First-principles data

Calculations on PdNi₂ [P3̄m1] with EAM (force field) yield a volume of 12.5 Å³/atom.

Experiment gives PbO (P4/nmm) a volume of 19.88 Å³/atom (300 K, diffraction). With r²SCAN+D3(BJ), we obtain for PbO [Pmn2₁] (remark: doubtful) a volume of 18.2 Å³/atom.